First-principles data

We ran DFT-r2SCAN on Zr$_2$N$_2$O in I4/mmm (remark: doubtful) and found that its CBM effective mass is 0.37 m0.

We ran DFT-PBE on PtPdCo$_2$Si$_4$ in Pm (-2% [010] uniaxial strain) and found that its density of states at the Fermi level is 0.292 states/eV per atom, its strain energy per atom is 1.962 meV/atom and its applied uniaxial stress (σ > 0 for tension) is -1.934 GPa.

In experiments on SbF3 (Ama2), the volume is 16.76 Å³/atom (diffraction). When antimony trifluoride in Fm-3m is calculated with PET-MAD-S 1.6 (machine-learned potential), the mean atomic volume is 11.2 Å³ per atom.

We ran PW91 on a 2D sheet of NbReS$_4$ and found that its ionisation energy is 5.77 eV.

We ran EAM (force field) on TiTa$_6$ in R-3 (+1.5% equibiaxial strain in (0001)) and found that its strain energy per atom is 7.421 meV/atom and its mean in-plane normal stress in the tension-positive convention is 4.339 GPa.

When La$_2$RuAlO$_6$ in P4/mmm is calculated with PET-OMat-S (machine-learned potential), the incompressibility is 186 GPa.

In experiments on unstrained BaTiO3 (Amm2), the volume is 12.87 Å³/atom (diffraction). When BaTiO3 in Amm2 (-2.4% biaxial strain in the (100) plane) is calculated with DFT-PBE, the mean atomic volume is 13.1 Å³ per atom.

When YSc$_2$N$_3$ in P-3m1 is calculated with PET-OMat-S (machine-learned potential) (remark: without LO-TO splitting), the top zone-centre optical mode is 606 cm⁻¹.

We ran DFT-PBEsol on Re2S3Te in P3m1 (on the lattice of Nb2S3Te) and found that its density of states N(E) averaged over approximately E$_F$ ± 0.2 eV is 0.861 states/eV per atom.

We ran Stillinger-Weber (force field) on a 2D sheet of tungsten disulfide (remark: without LO-TO splitting) and found that its top zone-centre optical mode is 486 cm⁻¹.

When CoNiSi in F-43m (on the lattice of PtNiSi) is calculated with DFT-PBE, the density of states N(E) averaged over approximately E$_F$ ± 0.2 eV is 1.729 states/eV per atom, the Fermi velocity averaged over the Fermi surface is 1.806 10⁵ m/s, the spin polarisation near the Fermi level is -68.57 % and the largest atomic spin magnetic moment is 1.527 μB.

When a 2D sheet of Bi$_2$Se$_2$Te is calculated with DFT-PBEsol, the frequency of the lowest Γ-point optical mode (negative values denote imaginary frequencies) is 42.04 cm⁻¹.

When LaVS$_4$ in P2/m is calculated with PBE+D3(BJ), the total magnetic moment per atom is 0.32 Bohr magnetons per atom.

We ran DFT (LDA) on TaWSe$_4$ in C2/m (+3% equibiaxial strain in (100)) (remark: doubtful) and found that its density of states N(E) averaged over approximately E$_F$ ± 0.4 eV is 0.458 states/eV per atom.

We ran DFT-PBEsol on La$_2$CoSnO$_6$ in P4/mmm (P = 9 GPa) and found that its cell length a is 3.882 Å, its c is 7.794 Å, its ρ is 7.798 g/cm^3, its mean nearest-neighbor separation is 2.050 Å, its d$_{min}$(Co–first shell) is 1.885 Å and its longest Co bond length in the first coordination shell is 1.941 Å.

We ran GFN1-xTB (tight binding) on h-BN in P63/mmc and found that its CBM effective mass is 0.71 m0.

We ran DFT-PBE on a 2D sheet of ScSbSe$_2$Te (biaxially strained in plane by +2%) and found that its strain energy per atom is 5.699 meV/atom and its mean in-plane 2D stress (positive = tensile) is 1.646 N/m.

We ran DFT-PBE on ordered ZnS$_{0.5}$Se$_{0.5}$ in P-4m2 (+1.2% [001] uniaxial strain) and found that its mean atomic volume is 21.9 Å³ per atom.

Experimentally, MgTiO3 (R-3) has a density of 3.91 g/cm³ (298 K). We ran DFT-r2SCAN on magnesium titanate in P4mm and found that its cell length a is 3.694 Å, its c is 4.540 Å, its ρ is 3.221 g/cm^3, its mean nearest-neighbor separation is 1.878 Å, its d$_{min}$(Mg–first shell) is 2.044 Å and its longest Mg bond length in the first coordination shell is 2.044 Å.

Experimentally, unstrained MgSiO3 (enstatite, Pbca) has a band gap of 8.8 eV (300 K, normal-incidence specular reflectance). We ran DFT-PBEsol on LiNbO3-type magnesium metasilicate (-0.8% [1-100] uniaxial strain) and found that its calculated minimum direct energy gap is 5.538 eV.

We ran PBE+D3(BJ) on ordered Sn$_{0.5}$Si$_{0.5}$O$_2$ in P2 and found that its directional harmonic mean hole mass ⟨1/m$_h$*⟩⁻¹ is 6.468 m0.

When cubic Ag2O in Pn-3m is calculated with PBEsol+SOC, the frequency of the lowest Γ-point optical mode (negative values denote imaginary frequencies) is 42.81 cm⁻¹.

When K$_4$SnS$_4$ in P-43m is calculated with DFT (LDA), the E$_f$ is -1.17 eV per atom.

We ran WC on L10 NiZn in P4/mmm (+2% biaxial strain in the (001) plane) and found that its density of states N(E) averaged over approximately E$_F$ ± 0.2 eV is 0.348 states/eV per atom and its Fermi velocity averaged over the Fermi surface is 6.560 10⁵ m/s.

When GeSi2N4 in Pm (+1% biaxial strain in the (001) plane) is calculated with DFT-PBE, the CBM effective mass is 0.39 m0.

We ran PET-OMat-S (machine-learned potential) on ordered In$_{0.2}$Ga$_{0.4}$Al$_{0.4}$Sb in R3m and found that its incompressibility is 43 GPa.

We ran PET-OMAD-S (machine-learned potential) on Ta$_4$WC$_5$ in C2/m and found that its E$_f$ is -0.51 eV per atom.

When Sr$_2$BiTaO$_6$ in Pmm2 is calculated with DFT-PBEsol, the E$_f$ is -2.50 eV per atom.

When SiGa in P63/mmc is calculated with PW91 (remark: doubtful: it includes the strain energy of another functional's geometry), the ΔE relative to I-4m2 is 68.21 meV/atom.

When Sc3AlN4 in C2/m (-2.4% biaxial strain in the (001) plane) is calculated with PET-OMat-S (machine-learned potential), the frequency of the lowest Γ-point optical mode (negative values denote imaginary frequencies) is 136.4 cm⁻¹.

We ran SevenNet-l3i5 (machine-learned potential) on AgCoAl in R3m and found that its shear modulus (VRH average) is 38.94 GPa, its Young's modulus (Voigt–Reuss–Hill average) is 106.4 GPa, its elastic stiffness constant C$_{11}$ is 168.3 GPa, its elastic stiffness constant C$_{12}$ is 107.1 GPa, its elastic stiffness constant C$_{13}$ is 101.5 GPa and its elastic stiffness constant C$_{33}$ is 251.2 GPa.

When rock salt hafnium nitride is calculated with DFT-PBEsol (remark: without LO-TO splitting), the top zone-centre optical mode is 504 cm⁻¹.